Simulation summary

Q: What does r²SCAN give for Tb2Pd2Pb (P4/mbm)?
A: The vibrational contribution to the free energy at 50 K is 15 meV atom⁻¹, the vibrational contribution to the free energy at 100 K is 7 meV atom⁻¹, the vibrational contribution to the free energy at 200 K is -25 meV atom⁻¹, the vibrational contribution to the free energy at 298 K is -69 meV atom⁻¹, the vibrational contribution to the free energy at 600 K is -248 meV atom⁻¹ and the vibrational contribution to the free energy at 1000 K is -546 meV atom⁻¹.

Task: estimate the r2SCAN+rVV10 result for Rb2Si2S5 (C2/c).
Answer: root-mean-square displacement of Rb along one axis at 298 K 0.172 Å, root-mean-square displacement of Si along one axis at 298 K 0.130 Å and root-mean-square displacement of S along one axis at 298 K 0.149 Å

Q: What does r2SCAN+U give for Ca3CoScO6 (R-3c) (at 300 K)?
A: The median phonon mean free path for heat conduction is 21 nm, the median speed of heat-carrying phonons is 4.2 km s⁻¹ and the τ$_{median}$ of heat-conducting phonons is 5.0 ps.

Q: What does r2SCAN+rVV10 give for K$_{3}$Au$_{3}$As$_{2}$ (R$\bar{3}$m, No. 166) (at T = 300 K)?
A: The cubic force at classical thermal amplitudes (% of harmonic) is 26, the percentage contribution of four-phonon processes to the scattering of heat-carrying phonons is 21 and the Wigner coherence term as a percentage of total κ$_{L}$ is 14.

Q: What does r2SCAN + spin-orbit coupling give for ErBi$_{2}$O$_{4}$Cl (P4/mmm, No. 123)?
A: The a-axis Seebeck coefficient α$_{a}$ (undoped, T = 900 K) is -662 μV K⁻¹ and the thermopower S (undoped, c direction, 900 K) is -512 μV K⁻¹.

Task: estimate the HSE06 + spin-orbit coupling result for BiSb3S6 (P21/m).
Answer: ratio of electrical conductivity to relaxation time along the highest-conductivity axis at 600 K without doping 7.7e-05 ×10¹⁸ per Ω m s, ratio of electrical conductivity to relaxation time along the highest-conductivity axis at 900 K without doping 0.0068 ×10¹⁸ per Ω m s, undoped σ/τ along the second-best conducting axis at 600 K 3.9e-05 ×10¹⁸ per Ω m s, undoped σ/τ along the second-best conducting axis at 900 K 0.0028 ×10¹⁸ per Ω m s, intrinsic conductivity per relaxation time σ/τ at 600 K along the least conductive axis 1.4e-05 ×10¹⁸ per Ω m s and intrinsic conductivity per relaxation time σ/τ at 900 K along the least conductive axis 0.0012 ×10¹⁸ per Ω m s

Q: What does HSE give for defect stannite zinc indium selenide (I$\bar{4}$2m, No. 121)?
A: The high-frequency dielectric constant is 6.55, the index of refraction is 2.56, the optical birefringence is 0.012, the R (below E$_{g}$) is 0.192 and the electronic polarizability is 29.2 Å³ per formula unit.
As measured, ZnIn2Se4 (I-4) has an electronic permittivity of 6.84 (film, nanostructure, transmittance and reflectance).

Task: estimate the r2SCAN+rVV10 result for Ba$_{4}$OI$_{6}$ (P6$_{3}$mc, No. 186) (at T = 300 K).
Answer: a-axis phonon thermal conductivity κ$_{ph}$ 0.57 W m-1 K-1, phonon thermal conductivity along b 0.57 W m-1 K-1 and lattice thermal conductivity along the c axis 0.56 W m-1 K-1

Task: estimate the r2SCAN and HSE06 result for Pd(BF4)F (P4/n).
Answer: high-frequency dielectric constant 2.46, ionic dielectric constant 2.01, index of refraction 1.57, optical birefringence 0.269, R (below E$_{g}$) 0.049 and electronic polarizability 6.85 Å³ per formula unit

Q: What does r²SCAN give for TlSCN (thallium thiocyanate) (Pbcm, No. 57)?
A: The root-mean-square displacement of Tl along one axis at 298 K is 0.204 Å, the root-mean-square displacement of C along one axis at 298 K is 0.181 Å, the root-mean-square displacement of N along one axis at 298 K is 0.232 Å and the root-mean-square displacement of S along one axis at 298 K is 0.183 Å.

Task: estimate the r2SCAN+U result for MnSc$_{2}$TeO$_{8}$ (Cmmm, No. 65) (remark: without LO-TO splitting).
Answer: ω$_{max}$(Γ) 782 cm⁻¹

Q: What does HSE give for C$_{6}$H$_{12}$N$_{6}$O$_{10}$Zn (P$\bar{1}$, No. 2)?
A: The high-frequency dielectric constant is 2.65, the index of refraction is 1.63, the optical birefringence is 0.263, the R (below E$_{g}$) is 0.057 and the electronic polarizability is 26.8 Å³ per formula unit.